First-principles data

## K2N2O5 (P1)
DFT-HSE06 results
calculated largest gap near E_F: 4.328 eV
calculated E_gap (HOMO-LUMO): 4.328 eV

## chalcopyrite ZnSiAs2 (I-42d), substitutional Sn impurity at the Si site, sublattice concentration 1/8
B1WC results
calculated largest gap near E_F: 1.779 eV
calculated E_gap (HOMO-LUMO): 1.779 eV
measured: undoped ZnSiAs2 (chalcopyrite, I-42d): band gap = 1.7 eV (300 K, direct)

## monoclinic barium lanthanum niobium oxide Ba2LaNbO6 (C2/m), substitutional Lu impurity at the Ba site, sublattice concentration 1/6
DFT-HSE06 results
remark: doubtful: the cells may be in different spin or electronic states, so their differences needn't come from the stated change
calculated largest gap near E_F: 4.707 eV

## MgGeP2 (I-42d), Bi substituting for P, 3.12% Bi
DFT-HSE06 results
calculated largest gap near E_F: 1.889 eV
calculated E_gap (HOMO-LUMO): 1.889 eV
measured: undoped MgGeP2 (sphalerite, F-43m): band gap = 2.0 eV

## monoclinic CaCoS2O8 (C2/m), neutral Cu interstitial defect, supercell of 36 atoms
DFT-HSE06 results
remark: doubtful
calculated largest gap near E_F: 1.152 eV

## pyrite PtN2, substitutional vanadium impurity at the Pt site, sublattice concentration 1/8
vdW-DF-cx+U results
remark: doubtful: the moment doesn't fit the electron count, so bands are partly filled on this k-mesh
calculated largest gap near E_F: 0.546 eV
calculated E_gap (HOMO-LUMO): 0.000 eV

## double perovskite Ba2UZnO6, substitutional Sr impurity at the Ba site, sublattice concentration 1/8
DD-RSH-CAM results
calculated largest gap near E_F: 5.286 eV
calculated E_gap (HOMO-LUMO): 5.286 eV

## beta-Ni2P2O7, neutral O vacancy (site 1 of 3), supercell of 33 atoms
DD-r²SCANH results
remark: not the ground state
calculated largest gap near E_F: 5.662 eV
calculated E_gap (HOMO-LUMO): 5.662 eV
total magnetization of the cell: 12 μB
largest local spin magnetic moment μ_spin: 1.807 μB

## orthorhombic Rb2PdF2Cl2 (Pmm2), neutral F vacancy, supercell of 28 atoms
DFT (LDA) results
calculated largest gap near E_F: 1.573 eV
calculated E_gap (HOMO-LUMO): 0.409 eV

## GaTaO4 (Pnc2), neutral Ta vacancy, 24-atom cell
DFT-PBEsol results
calculated largest gap near E_F: 2.971 eV
calculated E_gap (HOMO-LUMO): 0.000 eV
measured: undoped GaTaO4 (P2/c): band gap = 4.61 eV (powder, diffuse reflectance)

## In5Ga3As8 (Pm), Te substituting for As (site 4 of 8), 1 in 16
DFT-HSE06 results
calculated largest gap near E_F: 0.402 eV
calculated E_gap (HOMO-LUMO): 0.000 eV

## tetragonal lithium vanadium fluoride Li2VF6 (P4_2/mnm), neutral Li vacancy, supercell of 36 atoms
N12-SX results
remark: doubtful: the result may owe much to the strain of another method's geometry
calculated largest gap near E_F: 2.300 eV
calculated E_gap (HOMO-LUMO): 0.382 eV